First-principles data

Within PBE, Ca2ZrTiO6 in Amm2 (remark: without LO-TO splitting) is found to have a top optical phonon of 795 cm-1.
Within SCAN, Nb5TaAs2P4 in Imm2 (+1% uniaxial strain along [001]) is found to have a density of states within about 0.4 eV of the Fermi level of 0.233 states/eV per atom.
Within PBEsol, Y3BiO4Se2 in Amm2 (+1% biaxial strain in the (010) plane, other dimensions held) (remark: doubtful) is found to have a mean electron mass of 0.95 m_e.
NiB in P63/mmc was studied in PET-OMat-S (machine-learned potential), where its volume equals 8.5 Å³/atom. Measurements on NiB (Cmcm) find a volume of 8.02 Å³/atom (diffraction).
Within PBEsol, PtNi7Ge2Si6 in Pm is found to have a volume of 12.6 Å³/atom.
Within PET-OMat-S (machine-learned potential), thortveitite-type In2Ge2O7 in C2/m (+1% uniaxial strain along [001]) (remark: without LO-TO splitting) is found to have a top optical phonon of 949 cm-1.
TaZrSi4 in Pmma was studied in SevenNet-0 (machine-learned potential), where its bulk modulus equals 155 GPa.
cubic perovskite TiSrO3 was studied in PBE, where its calculated band gap equals 1.90 eV. In the lab, it shows a band gap of 3.1 eV (powder, diffuse reflectance).
Sr2PbO4-type SnCd2O4 was studied in MACE-MPA-0 (machine-learned potential), where its energy relative to the Imma structure equals -0.96 meV/atom.
Sc3GaO6 in R-3 (at 12 GPa) was studied in PBE, where its static permittivity equals 16.4.
GaBAsSb in P3m1 was studied in PBE, where its density of states within about 0.2 eV of the Fermi level equals 0.397 states/eV per atom, its mean Fermi velocity equals 8.453 10⁵ m/s, its elastic constant C11 equals 121.5 GPa, its elastic constant C12 equals 52.53 GPa, its elastic constant C13 equals 32.15 GPa and its elastic constant C33 equals 88.65 GPa.
Within PBEsol, a 2D form of Zn2PBr is found to have a lattice constant a of 3.953 Å, a mean distance to the nearest neighbour of 2.353 Å and a height between the outermost atoms of 3.629 Å.
Within PBEsol, α-quartz SiO2 in P3221 (at 6 GPa) is found to have a lowest optical phonon at the zone centre (negative if imaginary) of 144.6 cm⁻¹, a mean electronic relative permittivity of 2.673, a long-wavelength refractive index (mean over directions) of 1.635 and a birefringence (extraordinary less ordinary index) of 0.013. Experiment gives SiO2 (quartz, P3121) at ambient pressure a refractive index of 1.54 (rounded) and a size of the birefringence of 0.00903 (single crystal, at 656 nm). Experiment gives SiO2 (α-quartz, P3121) at ambient pressure an electronic permittivity of 2.4.
GeSi5 in Pmma (-2.4% uniaxial strain along [010]) was studied in PET-MAD-S 1.6 (machine-learned potential), where its volume equals 20.3 Å³/atom.
Ag4As4Se7S in R3m was studied in HSE03, where its calculated band gap equals 0.19 eV.
Within r2SCAN, D022-TiGa3 in I4/mmm is found to have a volume of 15.5 Å³/atom. In the lab, it shows a volume of 15.67 Å³/atom (diffraction).
Within PBE, B2 GaNi in Pm-3m is found to have a volume of 12.4 Å³/atom. As measured, it has a volume of 12.02 Å³/atom (diffraction).
K2Ge2Se5 in P21/m (+4.5% shear strain between [001] and [010]) was studied in PET-OMat-S (machine-learned potential) (remark: doubtful), where its energy relative to the unstrained cell equals 0.607 meV/atom and its shear stress equals 0.142 GPa.
HfPtSi in Pnma was studied in HSEsol, where its calculated band gap equals 0.00 eV.
Within LDA, ReMoC2Se2 in P2/m is found to have a density of 8.630 g/cm³, a mean distance to the nearest neighbour of 2.159 Å, a lattice constant a of 5.153 Å, a lattice constant b of 3.058 Å, a lattice constant c of 5.861 Å and a β of the conventional cell of 104.8 °.
Within r2SCAN, NbRuO4 in Cmmm (+2.25% shear strain between [100] and [010]) is found to have a density of states within about 0.2 eV of the Fermi level of 0.376 states/eV per atom, a spin polarisation near the Fermi level of -68.56 % and a largest spin moment on one atom of 1.013 μB.
Within PBEsol, 3C-SiC (+3% biaxial strain in the (001) plane, other dimensions held) is found to have a lowest optical phonon at the zone centre (negative if imaginary) of 735.5 cm⁻¹.
AlIn2ScO6 in P-6m2 was studied in PBE, where its volume equals 12.2 Å³/atom.
Within PBE, Zr2PbBaO6 in P4/mmm is found to have a density of 6.942 g/cm³, a mean distance to the nearest neighbour of 2.274 Å, a lattice constant a of 4.209 Å, a lattice constant c of 8.412 Å and a mean distance from the Ba site to its 12 nearest neighbours of 2.978 Å.